HfN3Ti2 (P21/m) was studied in GGA-PBE, where its enthalpy of formation equals -1.7 eV atom⁻¹. Within r²SCAN, HfSe8Sn3 (P-4m2) (remark: doubtful: it includes the strain energy of another functional's geometry) is found to have an enthalpy of formation of -0.5 eV atom⁻¹. Within PW91, GeSi2 (P3m1) (-3% uniaxial strain along [0001]) is found to have a lowest zone-center optical phonon frequency (negative if imaginary) of 66.87 cm^-1. Gd3Hg3Tb2 (P63/mcm) was studied in PBE+U, where its atomic volume equals 29 Å3/atom. Within r²SCAN, Lu2Te3 (R-3c) is found to have an electron effective mass m* of 0.50 m_e. Within r²SCAN, Ag12SbSn3 (Pmm2) (uniaxial strain ε = -3% along [100]) is found to have an atomic volume of 19 Å3/atom. Ga2InP3 (Cm) (uniaxial strain ∥ [100]: +2.25%, transverse dimensions constant) was studied in GGA-PBE, where its electron effective mass m* equals 0.10 m_e. Br4K2Pt (P4/mmm) was studied in GGA-PBEsol, where its electron effective mass m* equals 0.68 m_e. Within DFT-LDA, ScBN2 (Cm) is found to have a near-Fermi-level density of states (DOS, window half-width ≈ 0.4 eV) of 0.109 states/eV per atom. In the lab, VS (B8, P63/mmc) shows a formation enthalpy of -188 kJ/mol (298 K). Within MS2, VS (P-6m2) is found to have an enthalpy of formation of -0.9 eV atom⁻¹. In experiments on HfO2 (P21/c), the volume is 11.53 Å³/atom (diffraction). rutile HfO2 (P42/mnm) was studied in PET-OMAD-S (machine-learned potential), where its atomic volume equals 12 Å3/atom. Se4SnV (P2/m) (uniaxial strain ε = -4.5% along [010]) was studied in PBE+rVV10L, where its net spin moment equals 0.0 Bohr magnetons per atom.